* AuPd$_2$In (I4/mmm): DFT (PBEsol) density of states within about 0.2 eV of the Fermi energy 0.266 states/eV per atom, arithmetic mean of the Voigt and Reuss shear moduli 46.68 GPa, polycrystalline Young's modulus (Hill) 128.1 GPa, stiffness matrix element C11 210.5 GPa, stiffness matrix element C12 133.9 GPa, stiffness matrix element C13 153.2 GPa
* La2Ag3Ga (Cm): HSE06 hybrid DFT density of states within about 0.2 eV of the Fermi energy 0.575 states/eV per atom
* Cd$_6$ZnSe$_7$ (R3m): r2SCAN meta-GGA heat of formation -0.8 eV per atom
* ScSnTe (P4/nmm), at 1 GPa: r²SCAN-L calculated band-gap energy 0.0 eV
* In3Al2P3Sb2 (R3m): HSE06 hybrid DFT heat of formation -0.3 eV per atom
* Tl$_2$SiSe$_3$ (P$\bar{1}$): r2SCAN meta-GGA average ε$_∞$ 6.886, directionally averaged long-wavelength refractive index 2.624
* InSb-I: DFT-LDA volume 34 A^3/atom [experimental value: volume = 34.12 Å³/atom (diffraction)]
* Co$_4$Al$_4$SiGe (C2/m): HSE12 volume 13 A^3/atom
* Ru2NiAl3 (Cmmm): r2SCAN meta-GGA wavenumber of the lowest-lying optical phonon at the Brillouin zone centre (negative if imaginary) 153.6 cm⁻¹
* RbAg3Se2 (P-3m1): LDA (VWN) hole effective mass m$_h$* harmonically averaged over directions 0.523 m₀
* PtTe (R$\bar{3}$m), +1.6% biaxial strain in the (0001) plane: r²SCAN+D3(BJ) wavenumber of the lowest-lying optical phonon at the Brillouin zone centre (negative if imaginary) 85.06 cm⁻¹
* PbSi$_3$Ge$_8$ (P1): DFT (PBEsol) (remark: doubtful: the gap is so narrow that the bands may be crossed or inverted) calculated band-gap energy 0.1 eV
* Ga$_2$Al$_2$NP$_3$ (C2): GFN1-xTB (tight binding) arithmetic mean of the Voigt and Reuss shear moduli 40.15 GPa, polycrystalline Young's modulus (Hill) 101.9 GPa, Hill-averaged Poisson ratio 0.269, Vickers hardness predicted by an empirical model 6.063 GPa, polycrystalline longitudinal elastic wave velocity v$_l$ 6.271 km s⁻¹, polycrystalline transverse sound velocity 3.528 km s⁻¹
* Ca$_2$SiGeO$_6$ (Pmc2$_1$): DFT (PBEsol) heat of formation -2.7 eV per atom
* Ir$_3$S$_8$ (R$\bar{3}$): DFT-LDA (remark: doubtful: it includes the strain energy of another functional's geometry) heat of formation -0.6 eV per atom
* BaCu$_2$Sn (R$\bar{3}$m): SevenNet-0 (machine-learned potential) wavenumber of the lowest-lying optical phonon at the Brillouin zone centre (negative if imaginary) 55.04 cm⁻¹